Compound & Space group & Case & measured & Theory & Remark & Heat of formation [eV atom⁻¹] \\
\hline
trigonal Ru$_3$MoN$_2$ & P3m1, no. 156 & - & - & AM05 & - & 0.3 \\
tetragonal WC & P4/nmm, no. 129 & - & WC (P-6m2): formation enthalpy -40.1 kJ/mol, or -0.208 eV per atom (at 298 K, by combustion calorimetry) & r²SCAN & - & 0.2 \\
cubic MgCo$_6$GaC$_2$ & Fm$\bar{3}$m, no. 225 & FM ordering & - & r²SCAN & doubtful & 0.0 \\
tetragonal Tl$_2$CuCl$_2$Br$_2$ & I4/mmm, no. 139 & - & - & OFR2 & doubtful: it includes the strain energy of another functional's geometry & -0.9 \\